* Cu2CdSiS4 (No. 121): GGA-PBEsol atomic volume 18.8 Å³ per atom [experiment: Cu2CdSiS4 (Pmn21): volume 19.24 Å³/atom (diffraction)]
* WZrSTe3 (No. 156): rVV10 formation enthalpy -0.41 eV/atom
* CsNaTlBi (R3m): optB86b-vdW CBM effective mass 0.32 m_0
* Ru2Pt4CoCu (C222): GGA-PBEsol (remark: doubtful) total magnetic moment per atom 0.22 μ_B/atom
* Ruddlesden-Popper Ba2ZrO4 (I4/mmm), +3% uniaxial strain along [001]: WC calculated Eg^dir 3.337 eV
* Mn2PtNi9 (No. 123): MACE-MPA-0 (machine-learned potential) elastic constant C44 123.1 GPa, Poisson's ratio (Voigt–Reuss–Hill average) 0.289, speed of sound (longitudinal, polycrystalline) 5.707 km/s, polycrystalline shear wave velocity 3.110 km/s, Debye temperature from elastic constants 454.9 K
* AlB4NP4 (No. 160): HSE06 formation enthalpy -0.13 eV/atom
* CaMg5As4 (P-3m1): GGA-PBEsol formation enthalpy -0.78 eV/atom
* GaBi5 (C2/c), at 6 GPa: r²SCAN+D3(BJ) reflectivity at 589 nm 78.42 %, index of refraction at 589 nm 2.449, imaginary part of the refractive index at 589 nm 5.787, index of refraction at 193 nm 0.394, imaginary part of the refractive index at 193 nm 2.333
* MnFe5Co2 (No. 47), on the lattice of MnFe5Pd2: vdW-DF2 total magnetic moment per atom 2.46 μ_B/atom
* Mn2W7 (No. 164): GGA-PBEsol formation enthalpy 0.13 eV/atom
* epsilon1-copper germanide, +2% uniaxial strain along [100], other dimensions held: r²SCAN N(E) within ~0.2 eV of EF 0.263 states/eV per atom, elastic strain energy 2.933 meV/atom, σ (uniaxial, tension positive) 4.107 GPa
* BaSrBiSbO6 (No. 216): MS-PBEl formation enthalpy -1.95 eV/atom
* SrPbGeSe4 (Ama2), +3.6% shear strain between [100] and [010]: HSE06 calculated Eg^dir 2.340 eV, median of the energy distribution of optical transitions 5.040 eV
* HfTi3C3Si (No. 160), +1% uniaxial strain along [0001]: GGA-PBEsol calculated electronic band gap 0.00 eV
* Ti3Cu5 (P4/mmm): GGA-PBEsol formation enthalpy -0.09 eV/atom